When PtAgCu2 (space group R-3m) (-1.6% uniaxial strain along [0001]) is calculated with vdW-DF-C09, the DOS within ~0.2 eV of EF is 0.370 states/eV per atom.

We ran DFT (PBEsol) on C54 TiGe2 (space group Fddd) and found that its DOS within ~0.2 eV of EF is 0.373 states/eV per atom.

We ran WC on B2 MgAu (space group Pm-3m) (+1.5% biaxial strain in the (111) plane) and found that its DOS within ~0.2 eV of EF is 0.291 states/eV per atom and its mean magnitude of the group velocity on the Fermi surface is 13.26 10⁵ m/s.

When TaNbSe5 (space group I4mm) (at 8 GPa) is calculated with DFT (PBEsol), the DOS within ~0.2 eV of EF is 0.761 states/eV per atom.

As measured, NbC (Fm-3m) has a shear modulus of 200 GPa (cubic, 293 K), a Young's modulus of 580 GPa, a C11 of 620 GPa (rock salt, single crystal) and a C12 of 200 GPa (rock salt, single crystal). We ran r2SCAN meta-GGA on B1 niobium carbide and found that its DOS within ~0.2 eV of EF is 0.363 states/eV per atom, its mean magnitude of the group velocity on the Fermi surface is 8.252 10⁵ m/s, its isotropic shear modulus μ (Hill approximation) is 203.3 GPa, its Young's modulus (Voigt–Reuss–Hill average) is 500.8 GPa, its C11 is 661.5 GPa and its C12 is 135.8 GPa.

We ran DFT-LDA on YAl2Ge2 (space group P-3m1) and found that its DOS within ~0.2 eV of EF is 0.301 states/eV per atom.

When WNbS₄ (space group Cm) (using the NbWSe₄ cell parameters) is calculated with rev-vdW-DF2, the DOS within ~0.2 eV of EF is 0.417 states/eV per atom.

We ran DFT (PBEsol) on Zr₃Hf₃N₄ (space group Cm) (uniaxial strain ε = +1% along [001]) and found that its DOS within ~0.2 eV of EF is 0.451 states/eV per atom, its energy relative to the unstrained structure is 1.173 meV/atom and its longitudinal stress in uniaxial tension (+) or compression (−) is 3.079 GPa.

We ran SCAN on FeCo3 (space group Pmmm) and found that its DOS within ~0.2 eV of EF is 0.542 states/eV per atom, its mean magnitude of the group velocity on the Fermi surface is 4.859 10⁵ m/s, its spin polarization around the Fermi energy is -53.54 % and its maximum spin magnetic moment on a single atom is 2.752 μB.

Experimentally, NiFe (alloy, Fm-3m) has an ordered moment of 2.6 μB (for Fe, neutron diffuse scattering). We ran rSCAN on NiFe (space group C2/m) and found that its DOS within ~0.2 eV of EF is 0.799 states/eV per atom, its mean magnitude of the group velocity on the Fermi surface is 3.355 10⁵ m/s, its spin polarization around the Fermi energy is -66.37 % and its maximum spin magnetic moment on a single atom is 2.908 μB.

When Nb2Mo2CN3 (space group P2/m) (+2% uniaxial strain along [010]) is calculated with DFT (PBE), the DOS within ~0.2 eV of EF is 0.276 states/eV per atom, the energy relative to the unstrained structure is 6.221 meV/atom and the longitudinal stress in uniaxial tension (+) or compression (−) is 9.620 GPa.

We ran DFT (PBE) on CoPt₂TiSi₄ (space group Pm) (uniaxial strain ε = +1.5% along [010]) and found that its DOS within ~0.2 eV of EF is 0.371 states/eV per atom, its energy relative to the unstrained structure is 1.118 meV/atom and its longitudinal stress in uniaxial tension (+) or compression (−) is 1.907 GPa.

When MgGeSi (space group R3m) is calculated with TPSS, the DOS within ~0.2 eV of EF is 0.268 states/eV per atom and the mean magnitude of the group velocity on the Fermi surface is 7.574 10⁵ m/s.

We ran DFT (PBEsol) on GePb3C4 (space group R3m) and found that its DOS within ~0.2 eV of EF is 0.165 states/eV per atom.

When Bi₂Pd₂Ba (space group P4/mmm) is calculated with WC, the DOS within ~0.2 eV of EF is 0.478 states/eV per atom.

When CoFeSi₄ (space group R-3m) (-1.2% equibiaxial strain in (0001)) is calculated with DFT (PBE), the DOS within ~0.2 eV of EF is 0.602 states/eV per atom and the average in-plane stress (tensile positive) is -2.930 GPa.